How well do first-principles methods describe UAsSe (P4/nmm)?

Lattice constant a: calculated: PBEsol 3.918 Å | measured: 3.962 Å (ZrSiS type); 3.981 Å (diffraction)
Band gap: calculated: r2SCAN 0.00 eV; HSE06 0.00 eV; optB86b-vdW 0.00 eV; rVV10 0.00 eV; r2SCAN+SOC 0.00 eV; PBE 0.00 eV; N12 0.00 eV; r2SCAN+rVV10 0.00 eV; AM05 0.00 eV; PBEsol 0.00 eV; LDA 0.00 eV; mBEEF 0.00 eV; PBEsol+SOC 0.00 eV; MN12-SX 0.00 eV | measured: 0 eV (PbFCl type, metallic, no gap)
Volume: calculated: PET-OMat-S (machine-learned potential) 22.04 Å³/atom; mBEEF 22.47 Å³/atom; MACE-MPA-0 (machine-learned potential) 21.84 Å³/atom; N12 21.12 Å³/atom; PBEsol 20.9 Å³/atom; SevenNet-0 (machine-learned potential) 22.04 Å³/atom; optB86b-vdW 21.73 Å³/atom; PBE 22.27 Å³/atom; r2SCAN+rVV10 22.79 Å³/atom; AM05 20.7 Å³/atom; rVV10 23.46 Å³/atom; HSE06 23.05 Å³/atom; r2SCAN 23.15 Å³/atom | measured: 22.11 Å³/atom (diffraction)
Net moment: calculated: LDA 0.714 μB/atom; HSE06 0.886 μB/atom; BEEF-vdW 0.836 μB/atom; mBEEF 0.873 μB/atom; AM05 0.733 μB/atom; PBE 0.813 μB/atom; TASK 0.843 μB/atom; r2SCAN 0.882 μB/atom; PBEsol+SOC 0.574 μB/atom; rVV10 0.832 μB/atom; MVS 0.915 μB/atom; PBEsol 0.751 μB/atom; WC 0.751 μB/atom; optB86b-vdW 0.781 μB/atom | measured: 0.43 μB (saturation moment per atom, 4.2 K, spontaneous moment from easy-axis magnetisation)
Lattice constant c: calculated: PBEsol 8.164 Å | measured: 8.422 Å (ZrSiS type); 8.371 Å (PbFCl type, X-ray diffraction)
Density: calculated: PBE 9.74 g/cm³; r2SCAN 9.37 g/cm³; PBEsol 10.38 g/cm³; r2SCAN+rVV10 9.52 g/cm³ | measured: 9.831 g/cm³ (PbFCl type, X-ray diffraction)